DFT results

crystal  space group  method  energy of formation [eV/atom]  experimental value
MgZnO2  R-3m  hybrid DFT (HSE06)  -2.11  -
Ti$_4$AlSn$_2$N$_2$  P$\bar{6}$m2  DFT (r2SCAN)  -1.02  -
Li$_3$Ag$_{14}$HBr$_{18}$  P31m  r2SCAN+D4  -0.58  -
W$_9$Au$_3$C$_8$  P$\bar{6}$m2  DFT (r2SCAN)  -0.11  -
Ba$_2$CaSc$_4$In$_3$O$_2$  I4/mmm  DFT (r2SCAN)  -1.37  -
Na$_7$InCl$_8$  P4/mmm  r2SCAN+rVV10  -1.96  -
CaBePH  P3m1  hybrid DFT (HSE06)  -0.85  -
copper monotelluride (CuTe)  R3m  r2SCAN+rVV10  0.00  CuTe (Pmmn): formation enthalpy = -23.6 kJ/mol (powder, 298 K, emf)
RbNa$_2$PO$_4$  I$\bar{4}$2m  DFT (r2SCAN)  -2.36  -
Sr$_2$InRuO$_6$  R$\bar{3}$  DFT (r2SCAN)  -2.22  -
Sr$_4$LaThW$_4$N$_{12}$  Cmmm  DFT (r2SCAN)  -1.23  -
Cu$_2$Si$_2$O$_5$  C2  DFT (r2SCAN)  -2.08  -
SnS  Pca21  r2SCAN+rVV10  -0.47  SnS (Pnma): formation enthalpy = -100 kJ/mol (298 K)
Ca$_3$MoRe$_4$O$_{20}$  Cc  DFT (r2SCAN)  -2.26  -
Ga$_4$Ti$_7$O$_{16}$  R$\bar{3}$m  DFT (r2SCAN)  -2.72  -
Ti$_4$Pb$_2$C$_3$  P$\bar{3}$m1  DFT (r2SCAN)  -0.69  -
LiSbS2  Pnma  DFT (r2SCAN)  -0.79  -
Sc$_2$C$_3$  I4/mmm  DFT (r2SCAN)  -0.48  -
YAgThTe4  P21/m  r2SCAN+D4  -1.20  -
Mo2SiB2  I-4m2  DFT (r2SCAN)  -0.38  -
TlInSb$_2$  I$\bar{4}$2d  r2SCAN+rVV10  -0.03  -
LiMo$_3$O$_2$N$_2$  P2$_1$/m  DFT (r2SCAN)  -1.30  -
Mg$_4$ZnO$_5$  C2/m  r2SCAN+rVV10  -2.74  -
Na8Ca  I4/mmm  DFT (r2SCAN)  0.03  -
Hf$_3$OsSi$_3$  Cmcm  DFT (r2SCAN)  -0.85  -
CsPdPtGe$_2$  F222  DFT (r2SCAN)  -0.46  -
Y$_2$PdAu$_3$  P4mm  DFT (LDA)  -0.90  -
RbAl$_7$O$_2$N$_6$  Pnma  r2SCAN+rVV10  -1.91  -
NaCu$_5$Cd$_2$Ga$_4$  P4/mbm  DFT (r2SCAN)  -0.04  -
Mo$_3$Au$_2$Si$_4$  I4/mmm  DFT (r2SCAN)  -0.19  -
BaZr$_4$N$_6$  Cmcm  DFT (r2SCAN)  -1.70  -
Er2CdS4  Fd-3m  DFT (r2SCAN)  -1.97  -